Computed values

compound; space group; system; theory; remark; result; expt.
Sr2PbGeO6; Fm-3m, no. 225; -; SevenNet-l3i5 (machine-learned potential); -; "G_VRH 66.97 GPa; VRH Young's modulus 171.1 GPa; single-crystal elastic constant C11 236.3 GPa; single-crystal elastic constant C12 74.44 GPa; single-crystal elastic constant C44 58.99 GPa; ν_VRH 0.278"; -
NaCl-type AgF; -; -; LDA; -; average Fermi velocity 2.236 10⁵ m/s; -
HfTaC2; R-3m, no. 166; -; PBE; -; "Fermi-level density of states 0.282 states/eV per atom; average Fermi velocity 8.046 10⁵ m/s"; -
Zn2AsBr; R3m, no. 160; ε_[11-20] = +0.75%, uniaxial; LDA; -; "a-axis length 4.044 angstrom; c 19.84 angstrom; mass per unit volume 5.033 g/cc; ⟨dNN⟩ 2.395 angstrom; minimum first-shell distance around Zn 2.311 angstrom; distance from zinc to the furthest atom in its first coordination sphere 2.347 angstrom"; -
Mn6AgZnN2; P4/mmm, no. 123; ε_[100] = +2.4%, uniaxial; PBEsol; -; "electronic density of states near the Fermi level (within about 0.2 eV) 0.839 states/eV per atom; DOS spin polarization near EF -11.69 %; maximum local spin moment 3.155 μB; strain energy 4.705 meV per atom; longitudinal stress in uniaxial tension (+) or compression (−) 5.630 GPa"; -
zincblende Si0.5Ge0.5; -; -; revTPSS; -; volume 21.5 Å³ per atom; -
Nb2Mo; Fmmm; -; PBEsol; without LO-TO splitting; maximum zone-center phonon frequency (no LO-TO splitting) 213 cm⁻¹; -
Pd; Fm-3m; -; LDA; -; "single-crystal elastic constant C44 96.17 GPa; ν_VRH 0.377; isotropic aggregate VP 5.010 km/s; transverse sound velocity vt of the polycrystalline aggregate 2.224 km/s; Debye characteristic temperature from elastic data 309.5 K"; C44 = 71.7 GPa (single crystal, 300 K, adiabatic), Poisson's ratio = 0.39 (fcc), longitudinal speed of sound = 4.64 km/s (cubic, 0 K), transverse speed of sound = 1900 m/s (fcc), Debye temperature = 270 K (resistivity, high-temperature value, from about a third of theta to theta)
GeBi2SeTe3; Imm2; -; LDA; doubtful: it includes the strain energy of another functional's geometry; heat of formation -0.07 eV atom⁻¹; -
Sr3P4; Fdd2; -; PBEsol; -; volume 25.2 Å³ per atom; volume = 25.90 Å³/atom (diffraction)
Ca3MnIrO6; R-3c; -; PBE+U; -; net magnetic moment μ 0.36 μB/atom; -
fcc Cu; -; ε_[111] = +1%, uniaxial; PBEsol; -; volume 11.4 Å³ per atom; unstrained Cu (Fm-3m): volume = 11.60 Å³/atom (diffraction)